Calculated properties

EAM (force field) run on Mg2ZrCu (space group I4/mmm, No. 139) finished: isotropic shear modulus μ (Hill approximation) = 29.58 GPa, Hill-averaged Young's modulus = 79.24 GPa, second-order elastic constant C11 = 121.0 GPa, second-order elastic constant C12 = 56.70 GPa, second-order elastic constant C13 = 75.33 GPa, second-order elastic constant C33 = 88.16 GPa
SevenNet-l3i5 (machine-learned potential) run on Nb4B2SnSb (space group P-6m2, No. 187) finished: isotropic shear modulus μ (Hill approximation) = 43.60 GPa, Hill-averaged Young's modulus = 118.9 GPa, second-order elastic constant C11 = 182.1 GPa, second-order elastic constant C12 = 97.99 GPa, second-order elastic constant C13 = 137.5 GPa, second-order elastic constant C33 = 240.4 GPa
PET-OMAD-S (machine-learned potential) run on perovskite Ti3AlC finished: isotropic shear modulus μ (Hill approximation) = 91.84 GPa, Hill-averaged Young's modulus = 228.5 GPa, second-order elastic constant C11 = 308.2 GPa, second-order elastic constant C12 = 68.88 GPa, second-order elastic constant C44 = 76.86 GPa, highest Γ-point phonon frequency of the simulation cell = 710.9 cm^-1; vs experiment: shear modulus 83.4 GPa (powder), Young's modulus 208.9 GPa (powder)
PET-OMat-S (machine-learned potential) run on TiAgGa (space group Amm2, No. 38) finished: isotropic shear modulus μ (Hill approximation) = 51.46 GPa, Hill-averaged Young's modulus = 133.0 GPa, highest Γ-point phonon frequency of the simulation cell = 217.9 cm^-1, Poisson's ratio (Hill) = 0.292, isotropic aggregate V_P = 4.846 km s⁻¹, polycrystalline transverse sound velocity = 2.627 km s⁻¹
PBEsol run on In2PSb (space group Cm, No. 8) finished: isotropic shear modulus μ (Hill approximation) = 25.14 GPa, Hill-averaged Young's modulus = 65.03 GPa, highest Γ-point phonon frequency of the simulation cell = 308.1 cm^-1, Poisson's ratio (Hill) = 0.294, empirical Vickers hardness estimate = 3.795 GPa, isotropic aggregate V_P = 4.011 km s⁻¹
PET-MAD-S 1.6+D3(BJ) (machine-learned potential) run on PoTeSe4 (space group P2/m, No. 10) finished: isotropic shear modulus μ (Hill approximation) = 15.18 GPa, Hill-averaged Young's modulus = 38.71 GPa, highest Γ-point phonon frequency of the simulation cell = 223.7 cm^-1, mixing energy relative to TeSe2 and PoSe2 in the R-3m structure = 1.263 meV atom⁻¹, Poisson's ratio (Hill) = 0.275
MACE-MPA-0 (machine-learned potential) run on Zr2HfN3 (space group Immm, No. 71) finished: isotropic shear modulus μ (Hill approximation) = 129.1 GPa, Hill-averaged Young's modulus = 332.3 GPa, Poisson's ratio (Hill) = 0.287, isotropic aggregate V_P = 6.829 km s⁻¹, polycrystalline transverse sound velocity = 3.735 km s⁻¹, θ_D from elastic constants = 540.9 K
MACE-MPA-0 (machine-learned potential) run on Zr2VMo (space group Fm-3m, No. 225) (remark: not the ground state) finished: isotropic shear modulus μ (Hill approximation) = 22.18 GPa, Hill-averaged Young's modulus = 62.83 GPa, second-order elastic constant C11 = 185.7 GPa, second-order elastic constant C12 = 95.13 GPa, second-order elastic constant C44 = 13.15 GPa, Poisson's ratio (Hill) = 0.416
PET-OMat-S (machine-learned potential) run on ScAgPtZn (space group F-43m) finished: isotropic shear modulus μ (Hill approximation) = 20.31 GPa, Hill-averaged Young's modulus = 57.53 GPa, second-order elastic constant C11 = 123.6 GPa, second-order elastic constant C12 = 109.6 GPa, second-order elastic constant C44 = 39.95 GPa, Poisson's ratio (Hill) = 0.416
PET-OMat-S (machine-learned potential) run on Hg3BeSe2Te2 (space group Pmm2, No. 25) finished: isotropic shear modulus μ (Hill approximation) = 16.37 GPa, Hill-averaged Young's modulus = 43.36 GPa, Poisson's ratio (Hill) = 0.325, isotropic aggregate V_P = 2.972 km s⁻¹, polycrystalline transverse sound velocity = 1.514 km s⁻¹, θ_D from elastic constants = 163.0 K
MACE-MPA-0 (machine-learned potential) run on CaRuCuSi2 (space group I-4m2, No. 119) finished: isotropic shear modulus μ (Hill approximation) = 50.27 GPa, Hill-averaged Young's modulus = 130.4 GPa, second-order elastic constant C11 = 157.4 GPa, second-order elastic constant C12 = 61.59 GPa, second-order elastic constant C13 = 90.30 GPa, second-order elastic constant C33 = 177.1 GPa
PET-OMAD-S (machine-learned potential) run on Rb2AlH5 (space group P4/mmm) finished: isotropic shear modulus μ (Hill approximation) = 16.03 GPa, Hill-averaged Young's modulus = 37.26 GPa, second-order elastic constant C11 = 40.64 GPa, second-order elastic constant C12 = 0.48 GPa, second-order elastic constant C13 = 8.41 GPa, second-order elastic constant C33 = 53.56 GPa
PET-OMat-S (machine-learned potential) run on TaFeCoSi (space group F-43m, No. 216) finished: isotropic shear modulus μ (Hill approximation) = 111.1 GPa, Hill-averaged Young's modulus = 286.4 GPa, second-order elastic constant C11 = 398.4 GPa, second-order elastic constant C12 = 140.1 GPa, second-order elastic constant C44 = 100.5 GPa, Poisson's ratio (Hill) = 0.289
PET-OMAD-S (machine-learned potential) run on Ti4Mo (space group C2/m, No. 12) finished: isotropic shear modulus μ (Hill approximation) = 41.84 GPa, Hill-averaged Young's modulus = 112.3 GPa, Poisson's ratio (Hill) = 0.343, isotropic aggregate V_P = 5.427 km s⁻¹, polycrystalline transverse sound velocity = 2.655 km s⁻¹, θ_D from elastic constants = 351.8 K; vs experiment: Ti0.8Mo0.2 (alloy, bcc (β), Im-3m): Debye temperature 305 K (calorimetric, low-temperature specific heat)
PBEsol run on InCu3S2 (space group C2/m, No. 12) finished: isotropic shear modulus μ (Hill approximation) = 17.06 GPa, Hill-averaged Young's modulus = 46.27 GPa, Poisson's ratio (Hill) = 0.356, isotropic aggregate V_P = 3.554 km s⁻¹, polycrystalline transverse sound velocity = 1.679 km s⁻¹
PET-OMat-S (machine-learned potential) run on Mg3CdSTe3 (space group R3m, No. 160) finished: isotropic shear modulus μ (Hill approximation) = 12.89 GPa, Hill-averaged Young's modulus = 34.63 GPa, second-order elastic constant C11 = 60.02 GPa, second-order elastic constant C12 = 29.61 GPa, second-order elastic constant C13 = 24.01 GPa, second-order elastic constant C33 = 56.21 GPa
PBEsol run on Hg2GeSiSb4 (space group I-4, No. 82) finished: isotropic shear modulus μ (Hill approximation) = 21.99 GPa, Hill-averaged Young's modulus = 57.49 GPa, second-order elastic constant C11 = 70.45 GPa, second-order elastic constant C12 = 39.58 GPa, second-order elastic constant C13 = 40.34 GPa, second-order elastic constant C33 = 66.57 GPa
PBEsol run on Cd2Zn4S5Se (space group R3m, No. 160) finished: isotropic shear modulus μ (Hill approximation) = 25.74 GPa, Hill-averaged Young's modulus = 68.64 GPa, second-order elastic constant C11 = 103.1 GPa, second-order elastic constant C12 = 51.84 GPa, second-order elastic constant C13 = 45.51 GPa
PET-OMat-S (machine-learned potential) run on HfTi2N (space group Cmmm, No. 65) finished: isotropic shear modulus μ (Hill approximation) = 80.04 GPa, Hill-averaged Young's modulus = 201.6 GPa, Poisson's ratio (Hill) = 0.260, isotropic aggregate V_P = 5.541 km s⁻¹, polycrystalline transverse sound velocity = 3.157 km s⁻¹, θ_D from elastic constants = 424.6 K
PET-OMAD-S (machine-learned potential) run on ScAl3AsS3 (space group Immm) finished: isotropic shear modulus μ (Hill approximation) = 20.58 GPa, Hill-averaged Young's modulus = 56.18 GPa, highest Γ-point phonon frequency of the simulation cell = 299.2 cm^-1, Poisson's ratio (Hill) = 0.365, isotropic aggregate V_P = 5.269 km s⁻¹, polycrystalline transverse sound velocity = 2.430 km s⁻¹
r²SCAN run on MnAlSn (space group I4mm, No. 107) finished: isotropic shear modulus μ (Hill approximation) = 93.62 GPa, Hill-averaged Young's modulus = 229.6 GPa, second-order elastic constant C11 = 240.5 GPa, second-order elastic constant C12 = 81.30 GPa, second-order elastic constant C13 = 102.7 GPa
PET-OMAD-S (machine-learned potential) run on Sc4PSb3 (space group Cmmm, No. 65) finished: isotropic shear modulus μ (Hill approximation) = 38.76 GPa, Hill-averaged Young's modulus = 98.56 GPa, Poisson's ratio (Hill) = 0.272, isotropic aggregate V_P = 4.850 km s⁻¹, polycrystalline transverse sound velocity = 2.716 km s⁻¹, θ_D from elastic constants = 317.6 K
PET-MAD-S 1.6 (machine-learned potential) run on Au6ZnCu2 (space group P-1, No. 2) finished: isotropic shear modulus μ (Hill approximation) = 26.91 GPa, Hill-averaged Young's modulus = 75.14 GPa, highest Γ-point phonon frequency of the simulation cell = 175.6 cm^-1, Poisson's ratio (Hill) = 0.396, isotropic aggregate V_P = 3.139 km s⁻¹, polycrystalline transverse sound velocity = 1.301 km s⁻¹
PET-OMAD-S (machine-learned potential) run on Pb3Zn2S5 (space group C2/m) finished: isotropic shear modulus μ (Hill approximation) = 16.66 GPa, Hill-averaged Young's modulus = 42.31 GPa, Poisson's ratio (Hill) = 0.270, isotropic aggregate V_P = 2.904 km s⁻¹, polycrystalline transverse sound velocity = 1.629 km s⁻¹, θ_D from elastic constants = 186.8 K